First-principles data

| Formula | Space group | Case | experiment | Theory | Remark | Result |
|---|---|---|---|---|---|---|
| InAlS3 | Cmc21 | - | - | r2SCAN+D3(BJ) | - | cell length a 3.760 Å; b-axis lattice constant 19.25 Å; cell length c 6.133 Å; density ρ 3.562 g/cm³; mean distance to the closest neighbouring atom 2.309 Å |
| VRuAgZn | F-43m | - | - | DFT (PBEsol) | without LO-TO splitting | highest-frequency Γ mode without LO–TO splitting 213 1/cm |
| La4Mg3Ga | R-3m | +3% uniaxial strain along [1-100] | - | r2SCAN+SOC | - | volume per atom 30.5 A^3/atom |
| Mg2HgZnTeS3 | Cm | - | - | r2SCAN+rVV10 | - | theoretical VBM–CBM gap 1.71 eV |
| BaSi2 | P6/mmm | +1% uniaxial strain along [11-20] | - | hybrid DFT (HSE06) | - | lowest optical-branch frequency at the BZ center (negative for an imaginary mode) -116.8 1/cm |
| GaTi3C2 MAX phase | - | - | - | DFT (PBEsol) | - | lowest optical-branch frequency at the BZ center (negative for an imaginary mode) 77.04 1/cm; ρph(300 K) in the ab plane 12.70 μΩ cm; c-axis electron-phonon resistivity at room temperature 67.48 μΩ cm; electron-phonon interaction constant lambda 0.219; conduction-electron mean free path at room temperature 10.56 nm |
| Ta2BaF6 | P-31m, trigonal | - | - | SevenNet-l3i5 (machine-learned potential) | - | volume per atom 16.2 A^3/atom |
| AlZnScO4 | R3m, rhombohedral | +1.2% [0001] uniaxial strain | - | DFT (PBEsol) | - | volume per atom 10.8 A^3/atom |
| ZrTaSnTe6 | P3m1 | - | - | HSE06+D3(BJ) | - | density of electronic states g(E) within roughly 0.2 eV on either side of the Fermi level 0.368 states/eV per atom; polycrystalline shear modulus in the Voigt-Reuss-Hill approximation 25.87 GPa; E_VRH 64.51 GPa; elastic stiffness constant C11 95.65 GPa; elastic stiffness constant C12 22.72 GPa; elastic stiffness constant C13 21.82 GPa |
| o-hafnium oxide | Pca2_1, orthorhombic | - | HfO2 (P21/c): volume 11.53 Å³/atom (diffraction) | DFT (r2SCAN) | - | volume per atom 11.1 A^3/atom |
| AlZn2KO4 | I-42m, tetragonal | - | - | LC-ωPBE | - | volume per atom 12.4 A^3/atom |
| NbLa2AsO8 | I-4m2, tetragonal | - | - | AM05 | - | theoretical VBM–CBM gap 4.19 eV |
| GaIn5Sb6 | P-4m2, tetragonal | - | - | hybrid DFT (HSE06) | - | theoretical direct band gap 0.270 eV |
| Zn2Cd2SeTe3 | P3m1, trigonal | - | - | HSE03 | - | theoretical direct band gap 0.882 eV |
| Pt2Nb | Immm, orthorhombic | +1% [010] uniaxial strain | - | r2SCAN+SOC | - | density of electronic states g(E) within roughly 0.2 eV on either side of the Fermi level 0.527 states/eV per atom; average Fermi velocity 6.196 10⁵ m/s; E(ε) − E(0) 1.122 meV/atom; uniaxial stress (tension positive) 2.168 GPa |
| NaLiTeO4 | I-4 | - | - | hybrid DFT (HSE06) | - | density ρ 3.177 g/cm³; mean distance to the closest neighbouring atom 1.915 Å; cell length a 5.342 Å; cell length c 8.114 Å; mean bond length between the Te site and its 4 nearest neighbours 1.811 Å |
| CdHgZn2Se3Te | P1 | - | - | DFT (r2SCAN) | - | average electron effective mass 0.08 m₀ |
| CrGe2 | I4/mmm | - | - | DFT (LDA) | - | volume per atom 13.0 A^3/atom |
| Be4Te3O | P-43m, cubic | - | - | MACE-MPA-0 (machine-learned potential) | - | volume per atom 17.5 A^3/atom |
| V2YLaO8 | I-4, tetragonal | - | - | DFT (r2SCAN) | - | hole effective mass mh* harmonically averaged over directions 2.299 m₀; highest zone-center phonon frequency of the computed cell 848.3 1/cm; mixing energy relative to YVO4 and LaVO4 in the I41/a structure 13.08 meV/atom |
| BiLi2RbBr3Cl3 | P1, triclinic | - | - | PET-OMat-S (machine-learned potential) | - | volume per atom 33.3 A^3/atom |
| TePI | P3m1, trigonal | - | - | AFQMC | - | cohesive energy 2.332 eV atom⁻¹ |
| Sn2PAs | R3m, rhombohedral | - | - | DFT (PBEsol) | - | average electron effective mass 0.37 m₀ |
| BiCsS2 | R3m, rhombohedral | - | - | vdW-DF2 | - | hole effective mass mh* harmonically averaged over directions 1.763 m₀ |